Calculated properties

Calculations on Bi2Ga4O9 (space group Pbam) with HSEsol yield an a of 7.890 Å, a b-axis lattice constant of 8.241 Å and a lattice parameter c of 5.863 Å. As measured, Bi2Ga4O9 (Pbam) has a = 7.46, b = 8.058, c = 5.747 Å (293 K, diffraction, on the paper's own axes).
With r2SCAN+D3, we obtain for BaMnF4 (space group Cmc21) (remark: in its own antiferromagnetic order) a magnetic moment of 0.0 μ_B/atom.
Calculations on wulfenite (PbMoO4) (space group I41/a) with RPBE (remark: the highest of several in any direction) yield a zone-center LO phonon frequency of 852 cm⁻¹.
With revPBE, we obtain for alpha-FeP4 (space group P21/c) a formation energy from the elements of -0.3 eV atom⁻¹.